Experiment gives Na3Si17 (Fd-3m) a = 14.717 Å (single crystal, X-ray diffraction from). vdW-DF-cx predicts that type-II clathrate Na3Si17 has a length of lattice vector a of 14.737 Å.
Measurements on LuPd (Pm-3m) find a = 3.422 Å (diffraction). PBE0 predicts that B2 LuPd has a length of lattice vector a of 3.442 Å.
Experiment gives KI (Fm-3m) a volume of 44.09 Å³/atom (diffraction). r2SCAN+rVV10 predicts that B1 potassium iodide has a volume of 43.0 A^3/atom.
When MnV2O4 (Fd-3m) is measured, the ordered moment is 4.2 μB (for Mn, roughly, at 5 K, by neutron diffraction, on a powder) and the ordered moment is 1.3 μB (for V, roughly, at 5 K, by neutron diffraction, on a powder). LAK predicts that spinel MnV2O4 has a local spin moment on Mn of 3.98 μ_B and a local spin moment on V of 1.56 μ_B.
Experiment gives LaRhO3 (Pnma) a volume of 12.43 Å³/atom (294 K, diffraction). HSE06+D3 gives lanthanum rhodium oxide (space group Pnma, No. 62) a volume of 12.1 A^3/atom.
In the lab, ZnSiP2 (I-42d) shows a smallest direct gap of 2.96 eV (300 K, electroreflectance). revPBE+D3 predicts that chalcopyrite-type zinc silicon diphosphide has a calculated smallest direct gap of 1.27 eV.
PBE+D3 gives Heusler Ni2TiGa a net magnetization of 0.00 μB per atom.
As measured, Na2In2GeSe6 (Cc) has an optical gap of 2.47 eV (at an unstated temperature). revPBE+D3 gives Na2In2GeSe6 (space group Cc, No. 9) a calculated band-gap energy of 1.37 eV.
Experiment gives TlI (Pm-3m) a cohesive energy of 98.9 kcal/mol, or 2.14 eV per atom (CsCl type). r2SCAN+rVV10 gives CsCl-type thallium monoiodide an energy required to separate the solid into free neutral atoms of 2.62 eV per atom.
LAK gives CuV2S4 (space group Fd-3m) a volume of 17.9 A^3/atom.
Experimentally, RbBO2 (R-3c) has a formation enthalpy of -971 kJ/mol (298 K). PBE0 predicts that RbBO2 (space group R-3c) has an E_form of -2.35 eV per atom.
When CrSb2 (I4/mcm) is measured, the saturation moment per atom is 0.4 μB (saturation moment). r2SCANh predicts that chromium diantimonide (space group Pnnm, No. 58) (remark: in its own antiferromagnetic order) has a net magnetization of 0.00 μB per atom.
As measured, MoI2 (Cmce) has a volume of 34.64 Å³/atom (diffraction). r2SCAN+rVV10 gives MoI2 (space group Cmce) a volume of 35.1 A^3/atom.
DFT-r2SCAN predicts that LaNiC2 (space group Amm2) has an energy required to separate the solid into free neutral atoms of 6.29 eV per atom.
When MnPtSn (F-43m) is measured, a = 6.25 Å (cubic half-Heusler, 300 K, powder XRD). vdW-DF2 predicts that half-Heusler MnPtSn (space group F-43m) has a length of lattice vector a of 6.416 Å.
As measured, CsGeBr3 (R3m) has a = 7.899, c = 9.998 Å (powder X-ray diffraction). optB86b-vdW gives rhombohedral CsGeBr3 (space group R3m) a length of lattice vector a of 7.824 Å and a unit cell dimension c of 9.770 Å.
revTPSS gives the sodium aluminum germanide NaAlGe (space group P4/nmm, No. 129) a longitudinal sound velocity of 4.69 km s⁻¹, a S-wave velocity VS of 2.70 km s⁻¹ and a θ_Debye of 322 K.
When RbTi2(PO4)3 (R-3c) is measured, a = 8.35, c = 23.43 Å (rhombohedral). B3LYP gives NASICON-type RbTi2(PO4)3 a length of lattice vector a of 8.401 Å and a unit cell dimension c of 23.642 Å.
vdW-DF3-opt2 predicts that Ba6BiB3S12 (space group P2_1/c, No. 14) has a calculated band-gap energy of 2.43 eV.
Experiment gives MgAg (Pm-3m) a = 3.32 Å (B2). rVV10 gives β′-MgAg a length of lattice vector a of 3.338 Å.
Measurements on BAs (F-43m) find a band gap of 1.82 eV (cubic (zinc blende), single crystal, 300 K, UV-visible absorption). PBE0 gives c-boron monoarsenide a calculated band-gap energy of 2.49 eV.
B3LYP gives europium hexaboride (space group Pm-3m, No. 221) a local spin moment on Eu of 6.87 μ_B.
SCAN gives the manganese zinc arsenide Mn2ZnAs2 (space group P-3m1, No. 164) an E_form of -0.22 eV per atom.
Experiment gives La2O3 (Ia-3) a = 11.309 Å (cubic, powder, 298 K, minority phase in V-Fe-Ti-Cr-La alloy, 5 at% La, XRD Rietveld refinement). SCAN predicts that bixbyite lanthanum sesquioxide has a length of lattice vector a of 11.341 Å.